1. ordered Bi2S0.5Se0.5Te2 in C2/m: PET-OMAD-S+D3(BJ) (machine-learned potential) (remark: without LO-TO splitting) ω_max(Γ) 187 cm^-1
2. CrVSe2Te2 in P-6m2, Te_Cr⁰ defect, 24-atom supercell: DFT (LDA) electronic density of states near the Fermi level (within about 0.4 eV) 0.687 states/eV per atom, spin polarization around the Fermi energy -12.88 %, net spin magnetisation per cell 3.744 μ_B, highest spin magnetic moment among all atomic sites 0.988 μ_B
3. BaSb2O6 in P-31m, (11-20)-oriented surface, 10.8 Å slab: DFT-r2SCAN theoretical bandgap 2.95 eV
4. α-cristobalite GeO2: RPBE average volume per atom 16.2 Å3/atom [experiment: GeO2 (P42/mnm): volume = 9.20 Å³/atom (diffraction)]